First-principles data

Task: estimate the r²SCAN result for monoclinic ordered Ge2.5Sn0.5N4 (space group Pm) (remark: doubtful: it includes the strain energy of another functional's geometry).
Answer: formation energy per atom -0.05 eV/atom

Task: estimate the GGA-PBEsol result for monoclinic PdAuSn6Bi2 (space group P2) (remark: doubtful).
Answer: DOS near EF (about ±0.2 eV) 0.385 states/eV per atom

When InNbO4 (P2/c) at ambient pressure is measured, the volume is 11.96 Å³/atom (diffraction).
Task: estimate the GGA-PBEsol result for tetragonal indium niobate (InNbO4) (space group I41md) (under 15 GPa pressure).
Answer: volume 11.5 Å^3/atom

Task: estimate the LDA result for tetragonal ordered Hf0.5Zr0.5O2 (space group P-4m2) (under biaxial strain of -1.5% in the (001) plane) (remark: without LO-TO splitting).
Answer: highest optical phonon frequency at Γ 697 cm-1

Task: estimate the GGA-PBE result for trigonal MgHgZn2S4 (space group P3m1) (under biaxial strain of -1.2% in the (0001) plane).
Answer: E_strain 2.311 meV atom⁻¹ and mean biaxial stress (tension positive) -1.319 GPa

Q: What does GFN1-xTB (tight binding) give for orthorhombic ordered Sn0.125Ge0.875 (space group Pmm2) (under biaxial strain of +0.8% in the (001) plane)?
A: The E_strain is 1.047 meV atom⁻¹ and the mean biaxial stress (tension positive) is 0.849 GPa.

When unstrained C (P63/mmc) is measured, the volume is 8.82 Å³/atom (diffraction).
Task: estimate the rev-vdW-DF2 result for graphite (C) (space group P63/mmc) (+0.5% biaxial strain in the (0001) plane).
Answer: volume 8.8 Å^3/atom

Q: What does GGA-PBEsol give for cubic nickel monoboride (NiB) (space group Pm-3m)?
A: The K0 is 305 GPa.

Task: estimate the GGA-PBEsol result for orthorhombic InAu3O2 (space group Pmma) (+0.75% [001] uniaxial strain).
Answer: volume 18.7 Å^3/atom

Task: estimate the GGA-PBE result for hexagonal MnPtGa (ferromagnetic order).
Answer: DOS near EF (about ±0.4 eV) 0.562 states/eV per atom, degree of spin polarisation around EF -28.93 % and max. atomic spin moment ms 3.481 Bohr magnetons

Q: What does GGA-PBEsol give for orthorhombic Al4PSb2As (space group Pmm2) (under 4 GPa pressure) (remark: without LO-TO splitting)?
A: The highest optical phonon frequency at Γ is 417 cm-1.

Q: What does r²SCAN give for orthorhombic PtPdSi2 (space group Pmn21) (-4.5% strain along [100], no Poisson relaxation) (remark: doubtful)?
A: The E_strain is 22.57 meV atom⁻¹.